Computed values

Formula; Symmetry; System; experiment; Method; Result
AlB3P2Sb2; Cmm2; Zn substituting for B (next to 2 P and 2 Sb), 1 in 12; -; DFT-PBEsol; density of states within about 0.4 eV of the Fermi level 0.147 states/eV per atom
rock-salt FeO; -; -; ordered moment 4.03 μB (for Fe, for the composition Fe₀.₉₉O, at 8 K, by neutron diffraction, on a powder); revTPSS; "density of states within about 0.4 eV of the Fermi level 0.692 states/eV per atom; spin polarisation near the Fermi level -96.61 %; largest spin moment on one atom 3.622 μB"
ZrTa2Ga9; C2/m; -; -; DFT (LDA); density of states within about 0.4 eV of the Fermi level 0.216 states/eV per atom
4H-Ag; P63/mmc; -; -; SCC-DFTB (tight binding); density of states within about 0.4 eV of the Fermi level 0.336 states/eV per atom